DFT results

DFT (PBEsol) predicts that tetragonal Ta2Y2SrO9 in I4/mmm, tetragonal (under 4 GPa) has an effective mass of electrons of 0.41 m₀.

DFT (PBEsol) gives PbF2 in Fm-3m a theoretical density of 7.958 g/cc, an average distance from each atom to its closest neighbor of 2.552 Å, a lattice parameter a of 5.893 Å and a ⟨d⟩ from the Pb site to its 8 NNs of 2.552 Å. In experiments on it, the density is 7.79 g/cm³ (fluorite, 300 K, X-ray density) and a = 5.954 Å (fluorite or antifluorite type).

hybrid DFT (HSE06) predicts that ScAl2BN4 in P3m1 (on the lattice of GaAl2BN4) has a calculated Eg (direct) of 3.495 eV.

DFT (PBE) gives monoclinic Zn2MgO3 in Cm, monoclinic (uniaxial [100] strain of +2.4%) a calculated Eg (direct) of 1.462 eV. Measurements on Zn2MgO3 (alloy, P63mc) find a band gap of 3.99 eV (film, optical transmission).

MACE-MPA-0 (machine-learned potential) predicts that monoclinic Zn3HgS4 in Cm, monoclinic has a ΔHf of -0.62 eV per atom.

revPBE+D3(BJ) predicts that rock-salt SrO in Fm-3m has a ΔHf of -2.84 eV per atom. As measured, it has a formation enthalpy of -3.064 eV/atom (298 K).

DFT (r2SCAN) predicts that tetragonal MoW3O12 in I4mm, tetragonal (uniaxial [001] strain of +0.8%) has a calculated Eg of 0.68 eV.

RPBE gives hexagonal TaGaC2 in P63mc, hexagonal (constrained to the GaVC2 lattice) a calculated Eg of 0.32 eV.